First-principles data

Cs3KSe4 (Immm), (112) surface / r²SCAN+rVV10 / specific surface energy: 0.24 J/m2
Hf6Fe23 (Fm-3m) / r²SCAN / maximum magnetic moment on an individual atom: 2.76 Bohr magnetons / μ<sub>0M</sub>: 1.49 T / magnitude of the spin polarisation P at the Fermi energy: 28 % / energy of the lowest non-ferromagnetic order relative to the ferromagnetic state: 62 meV per magnetic atom
PtAu3H (R3m) / r²SCAN / magnetic moment: 0.00 μ_B/atom
orthorhombic WErB<sub>4</sub>(041) surface (Pbam) / r²SCAN / vacuum work function: 4.18 eV
cubic In<sub>16</sub>Mn<sub>7</sub>CdO<sub>32</sub> (P-43m) / r²SCAN+U / magnetic moment: 0.09 μ_B/atom
trigonal Ta<sub>11</sub>HfC<sub>6</sub> (P31m) / r²SCAN, intrinsic part, bands filled at 300 K (remark: two meshes differ by 28) / r2SCAN spin Hall conductivity with spin polarization parallel to the spin current: 38 ħ/e S/cm
trigonal Pt<sub>2</sub>BaRa<sub>6</sub>Te<sub>2</sub> (P-3m1), non-spin-polarized / r²SCAN+rVV10 / formation energy per atom: -1.02 eV atom⁻¹
FeNiBe2 (P4/mmm), (100) surface / r²SCAN / specific surface energy: 2.64 J/m2
hexagonal TiO (P-62m), temperature: 300 / Boltzmann equation in PET-OMat, on a structure that the potential relaxed and DFT didn't (remark: without scattering by electrons or spins; metallic, and in good metals electrons carry most of the heat; the lattice part leaves out scattering by electrons, so may be too high) / isotropic average of the lattice thermal conductivity κ<sub>l</sub> at 300 K from MLP-based BTE calculations: 46.18 W/(m·K) / maximum directional lattice thermal conductivity κ<sub>lat</sub> at T = 300 K (BTE with MLIP force constants): 55.35 W/(m·K) / smallest principal value of the MLIP-based BTE lattice thermal conductivity tensor at 300 K: 41.59 W/(m·K) / max-to-min anisotropy ratio of the phonon thermal conductivity at 300 K from BTE calculations with a machine-learned force field: 1.33 / average lattice thermal conductivity without isotope scattering at 300 K from the Boltzmann transport equation with a machine-learned interatomic potential: 48.87 W/(m·K) / MLIP lattice thermal conductivity in the a direction at 300 K from the phonon BTE: 41.59 W/(m·K) [experiment: TiO (cubic NaCl type, Fm-3m): thermal conductivity 11 W/(m K)]
orthorhombic CaSr<sub>2</sub>P<sub>2</sub> (Cmc2<sub>1</sub>) / r²SCAN+rVV10 / B<sub>0</sub>: 41 GPa
Ba3Pd2S (Cmmm), (010) surface / GGA-PBEsol / specific surface energy: 0.29 J/m2
cubic IrFe (Pm-3m) / r²SCAN / lowest Drude plasma frequency in any crystal direction: 2.11 eV / maximum plasma frequency over all directions: 2.11 eV / a-axis plasma frequency: 2.11 eV / b-axis plasma energy ħω_p: 2.11 eV / plasma energy along the c direction: 2.11 eV / root-mean-square Fermi speed ⟨v_F²⟩^(1/2): 3.05 10⁵ m/s
monoclinic TeSeO<sub>4</sub> (P2<sub>1</sub>) / r²SCAN+rVV10 / cell volume per atom: 14.1 Å³ per atom [experiment: TeSeO4 (P1): volume 15.14 Å³/atom (diffraction)]
Cu2GeO3 (Pnma) / r²SCAN / theoretical band gap: 0.25 eV
orthorhombic ZrNi<sub>3</sub>Y<sub>4</sub>O<sub>14</sub> (Pmna) / r²SCAN+U / cell volume per atom: 11.3 Å³ per atom
NaCaBr3Cl2 (Pnma) / r²SCAN / mass per unit volume: 2.82 g/cm3 / formation energy with respect to competing phases: 53 meV/atom / cohesive energy (E<sub>coh</sub>): 3.03 eV atom⁻¹
trigonal Bi<sub>3</sub>Ni<sub>2</sub>Zr<sub>2</sub>K (P-3m1) / r²SCAN / formation energy per atom: -0.49 eV atom⁻¹
tetragonal Mo<sub>2</sub>Mg<sub>2</sub>PbSr<sub>3</sub>O<sub>12</sub> (P4<sub>2</sub>/n), gap: HSE06, wavelength: 248, period: 100, width: 30, height: 150 / PBEsol with the gap of HSE06, with independent particles / real part of the film's complex refractive index at 248 nm: 1.86 / optical constant k of the film at 248 nm: 1.38
monoclinic Co<sub>2</sub>NiTe<sub>4</sub> (C2/m) / r²SCAN / theoretical band gap: 0.00 eV
trigonal AlGaGeSiAs<sub>2</sub> (P3m1) / an optimally tuned hybrid (PBE-based, with a spin-orbit correction) / theoretical lowest direct band gap minus fundamental band gap from the optimally tuned hybrid: 0.19 eV
MnInAsO6 (P312), temperature: 300 / Boltzmann equation in r²SCAN+U / mean fractional linewidth ⟨Γ/ω⟩ at T = 300 K from the r2SCAN+U phonon Boltzmann equation: 0.74 % / wave-like tunneling fraction of the lattice thermal conductivity at 300 K from the Boltzmann transport equation with r2SCAN+U: 0.97 %
AlSb / DD-r²SCANH with spin-orbit coupling / theoretical band gap: 1.68 eV [experiment: band gap 1.6 eV (300 K)]
gadolinium aluminum garnet (Al<sub>5</sub>Gd<sub>3</sub>O<sub>12</sub>) / r²SCAN / B<sub>0</sub>: 185 GPa
orthorhombic InSbO<sub>3</sub> (Pnma) / r²SCANh, of the electrons alone, at long wavelengths / birefringence: 0.084 / index of refraction (n): 2.258
tetragonal Zr<sub>4</sub>O<sub>5</sub>F (P-42m) / r²SCAN, from the Fermi surface / mean intraband plasma frequency: 3.03 eV
orthorhombic Cu<sub>2</sub>RaO<sub>4</sub> (Fmmm) / r²SCAN+U / magnetic moment: 0.00 μ_B/atom
Mg3BeSe4 (I-42m) / r²SCAN+rVV10 / shear elastic modulus: 23 GPa / modulus of elasticity: 60 GPa
PtGeP2 (Pbcn) / r²SCANh / theoretical smallest valence-to-conduction band separation at the same k-point: 0.95 eV / theoretical band-gap energy (incl. SOC): 0.88 eV / mass per unit volume: 8.10 g/cm3 / formation energy with respect to competing phases: 127 meV/atom
La8Mg (I4/mmm) / GGA-PBEsol / shear elastic modulus: 15 GPa / modulus of elasticity: 39 GPa
orthorhombic AuCu<sub>9</sub>Ca<sub>2</sub> (Imm2) / r²SCAN / mass per unit volume: 7.67 g/cm3 / cohesive energy (E<sub>coh</sub>): 3.72 eV atom⁻¹ / electronic density of states at the Fermi level N(E<sub>F</sub>): 0.344 per eV per atom
ScPt2Ge (Cmcm) / r²SCAN / Allen-Dynes logarithmic average frequency ω<sub>ln</sub> calculated with the r2SCAN functional: 9.4 meV / clean-limit London penetration depth (r2SCAN): 60 nm / clean-limit coherence length (r2SCAN): 4532 nm / λ⟨ω²⟩ (r2SCAN): 82 meV²
orthorhombic Nb<sub>2</sub>CaO<sub>6</sub> (Pnma) / HSE / theoretical band gap: 4.65 eV